DFT results

LDA predicts that MoW2NbSe8 in Pmm2 (-3.6% strain along [001], no Poisson relaxation) (remark: doubtful: the average over energy may be far from the value at the Fermi level itself, and can even change the other way) has an electronic DOS in a window of about ±0.4 eV centered on the Fermi energy of 0.286 states/eV per atom. PBEsol predicts that Sn2Ge3S2Te3 in Cm (under uniaxial strain of -0.8% in the [010] direction) has a cell volume per atom of 25.0 Å3/atom. PET-OMat-S (machine-learned potential) gives BiNi2LaSi in I4mm (remark: without LO-TO splitting) a maximum zone-center phonon frequency (no LO-TO splitting) of 333 1/cm. MACE-MPA-0 (machine-learned potential) gives NiCoGeSi in P2_1/m (biaxially strained by -2% in the (010) plane) a strain energy E_s of 4.177 meV atom⁻¹ and a mean in-plane stress σ_∥ (positive = tensile) of -2.630 GPa. PBEsol predicts that SnZrBa2O6 in Fm-3m (P = 6 GPa) has a theoretical band-gap energy of 4.44 eV. When BaZr0.5Sn0.5O3 (alloy, Pm-3m) at ambient pressure is measured, the band gap is 4.2 eV (UV-vis diffuse reflectance at room temperature). PBE gives sinoite (Si2N2O) (under uniaxial strain of -2.4% in the [010] direction) a unit-cell parameter a of 9.017 Å, a b of 5.415 Å, a c-axis length of 4.901 Å, a crystallographic density D_x of 2.781 g cm⁻³, a mean nearest-neighbor separation of 1.676 Å and a minimum distance from N to its nearest neighbors of 1.730 Å. Experimentally, Si2N2O (Cmc21) has a = 8.872, b = 5.492, c = 4.849 Å (diffraction, on the paper's own axes). Experimentally, unstrained Si2N2O (orthorhombic, Cmc21) has a density of 2.81 g/cm³ (theoretical density). PBEsol gives Cu4KS3 in P4/mmm a formation enthalpy of -0.45 eV per atom. PBEsol gives TaBiSr2O6 in R-3 a unit-cell parameter a of 5.994 Å, a c-axis length of 14.19 Å, a crystallographic density D_x of 7.463 g cm⁻³ and a mean nearest-neighbor separation of 2.125 Å. optB88-vdW gives Ga3B3N4As2 in P3m1 (on the lattice of Ga3B3N4P2) an electronic DOS in a window of about ±0.4 eV centered on the Fermi energy of 0.310 states/eV per atom. PBE+D3(BJ) predicts that PbSnS4 in P3m1 has a formation enthalpy of -0.33 eV per atom. PET-OMAD-S (machine-learned potential) predicts that AgO in P42/mmc (+1.6% biaxial strain in the (001) plane) (remark: without LO-TO splitting) has a maximum zone-center phonon frequency (no LO-TO splitting) of 473 1/cm. PBE gives WSeO6 in P4/mmm an electronic DOS in a window of about ±0.2 eV centered on the Fermi energy of 0.517 states/eV per atom. SCAN gives TlSbGe2N4 in I-4 an electronic DOS in a window of about ±0.2 eV centered on the Fermi energy of 0.378 states/eV per atom. PBEsol gives ZnMg2O3 in Pmmm (P = 6 GPa) (remark: without LO-TO splitting) a maximum zone-center phonon frequency (no LO-TO splitting) of 628 1/cm. PBE predicts that ordered MnS0.5Se0.5 in P3m1 (remark: not the ground state; doubtful: it includes the strain energy of another functional's geometry) has a formation enthalpy of -0.41 eV per atom. PBEsol gives Na3As in Fm-3m (under uniaxial strain of -1% in the [110] direction) a strain energy E_s of 0.343 meV atom⁻¹ and a σ (uniaxial, tension positive) of -0.298 GPa. PBEsol gives Heusler Rh2MnGe in Fm-3m an electronic DOS in a window of about ±0.2 eV centered on the Fermi energy of 0.519 states/eV per atom, a mean Fermi speed of 3.793 10⁵ m/s, a spin polarization ratio near the Fermi energy of 7.81 % and a largest on-site spin moment of 3.588 μB. PBEsol gives HgCd5STe5 in Cm a unit-cell parameter a of 16.73 Å, a b of 4.516 Å, a c-axis length of 10.74 Å, a crystallographic density D_x of 6.090 g cm⁻³, a mean nearest-neighbor separation of 2.719 Å and an angle between the a and c axes of the conventional cell of 105.6 °. PBEsol gives Al8P4Sb3As in R3m a cell volume per atom of 23.9 Å3/atom. MACE-MPA-0 (machine-learned potential) gives breathing pyrochlore Cr4InCuS8 a G_H of 36.70 GPa, a modulus of elasticity (Hill average) of 95.77 GPa, an elastic stiffness c11 of 123.5 GPa, an elastic stiffness c12 of 60.79 GPa, an elastic stiffness c44 of 40.77 GPa and a ν_H of 0.305. PBEsol predicts that AlB2-type YB2 (biaxially strained by +1.6% in the (0001) plane) has a theoretical band-gap energy of 0.00 eV. Measurements on unstrained YB2 (P6/mmm) find a band gap of 0 eV (metallic, no gap). MACE-MPA-0 (machine-learned potential) predicts that LaGa2 in P6/mmm has a bulk modulus K of 63 GPa. LDA predicts that cubic BiNa3 has a bulk modulus K of 23 GPa. PBEsol predicts that Sc2InBN4 in Cm (biaxially strained by +1.5% in the (010) plane) (remark: without LO-TO splitting) has a maximum zone-center phonon frequency (no LO-TO splitting) of 981 1/cm. PBE+D3(BJ) predicts that Ti4HfS3Se7 in P3m1 (biaxially strained by -1.2% in the (0001) plane) has a cell volume per atom of 20.1 Å3/atom. PBEsol predicts that ScTiLa2O6 in P4/mmm has an electronic DOS in a window of about ±0.2 eV centered on the Fermi energy of 0.475 states/eV per atom. PBE+D3(BJ) gives NbWTi2Se8 in P3m1 (at 6 GPa) an electronic DOS in a window of about ±0.4 eV centered on the Fermi energy of 0.442 states/eV per atom. PBE+D3(BJ) gives ScSbSe2Te in R3m an electron band mass of 1.38 m₀. PBEsol gives AlInZnO4 in Imma (under uniaxial strain of -3% in the [010] direction) a theoretical band-gap energy of 2.23 eV. MACE-MPA-0 (machine-learned potential) predicts that In3CuAg2Au9 in P3m1 (P = 6 GPa) has a cell volume per atom of 19.8 Å3/atom. AM05 gives Al2PAs in Cm a theoretical band-gap energy of 1.42 eV. PBEsol gives altaite (PbTe) (biaxially strained by +2.4% in the (111) plane) a strain energy E_s of 6.936 meV atom⁻¹ and a mean in-plane stress σ_∥ (positive = tensile) of 1.402 GPa.